Computed values

1. (11-20)-oriented Sn₃CGe₂ surface (P3m1), 6.2 Å film: r2SCAN (remark: doubtful) DOS within ~0.2 eV of EF 0.225 states/eV per atom
2. Ru3Ga (P63/mmc): optB88-vdW (remark: doubtful: it includes the strain energy of another functional's geometry) ΔEf 0.12 eV/atom
3. Ga₃Al₅As₈ (P3m1), Ge on the Ga site (site 2 of 3), 1 in 9: PBE (remark: doubtful) cell spin magnetic moment 0.249 μ_B, maximum spin magnetic moment on a single atom 0.026 μ_B
4. WMoS4 (P-6m2): PBE computed largest energy gap near the Fermi level 0.909 eV, computed occupied-unoccupied gap 0.909 eV; vs experiment: WMoS4 (alloy, P63/mmc): band gap = 1.4 eV (photoluminescence at ambient conditions)